BiSb<sub>3</sub>Se<sub>6</sub> (C2/c) by DFT-HSE06 -> calculated band-gap energy 0.00 eV
CuGa<sub>4</sub>MnSe<sub>8</sub> (R3m), under biaxial strain of +4.5% in the (0001) plane, other dimensions fixed by DFT-HSE06 -> calculated band-gap energy 0.00 eV
GdAuOS (Cmme) by DFT-HSE06 -> calculated band-gap energy 1.16 eV
TaRh3Co3Al (Amm2), +0.75% shear strain between [001] and [010] by DFT-HSE06 -> calculated band-gap energy 0.00 eV
Cu<sub>2</sub>C<sub>2</sub>N<sub>2</sub>TeSe (P3m1) by DFT-HSE06 -> calculated band-gap energy 2.28 eV
VMnFeGa (F-43m), under uniaxial strain of +3.6% in the [111] direction by DFT-PBEsol -> calculated band-gap energy 0.00 eV
CsHgNO<sub>3</sub>Cl<sub>2</sub> (P6<sub>3</sub>/mmc), under biaxial strain of +1% in the (10-10) plane by DFT-r2SCAN -> calculated band-gap energy 3.42 eV [measured: unstrained CsHgNO3Cl2 (P63/mmc): band gap 3.1 eV]
rutile tin dioxide (P4<sub>2</sub>/mnm), under biaxial strain of -2.25% in the (100) plane by DFT (LDA) -> calculated band-gap energy 1.32 eV [measured: SnO2 (P42/mnm): band gap 3.7 eV (n-type)]
Pt<sub>4</sub>CoNi (P4/nmm) by PBEsol+DMFT -> calculated band-gap energy 0.00 eV
Ta5Re3 (P4/mmm) by DFT-r2SCAN -> calculated band-gap energy 0.00 eV
scandium chloride (P6<sub>3</sub>/m) by PBEsol+U -> calculated band-gap energy 3.08 eV
Sn<sub>2</sub>TeSe<sub>6</sub> (P-31m) by HSE06+D3(BJ) -> calculated band-gap energy 0.78 eV
NaGaCl<sub>3</sub>Br (Cm), under uniaxial strain of -3.6% in the [010] direction by evGW0@r2SCAN -> calculated band-gap energy 7.35 eV
Ta<sub>5</sub>Ga<sub>3</sub> (I4/mcm), under biaxial strain of +1.6% in the (110) plane, other dimensions fixed by DFT-PBEsol -> calculated band-gap energy 0.00 eV
Mg<sub>3</sub>Zn<sub>5</sub>S<sub>6</sub>Se<sub>2</sub> (P3m1), at the lattice parameters of Cd<sub>3</sub>Zn<sub>5</sub>S<sub>6</sub>Se<sub>2</sub> by M08-HX -> calculated band-gap energy 5.04 eV
CdHgZn<sub>2</sub>Te<sub>4</sub> (Cm), under biaxial strain of +1% in the (001) plane, other dimensions fixed by HSE06@PBE -> calculated band-gap energy 0.99 eV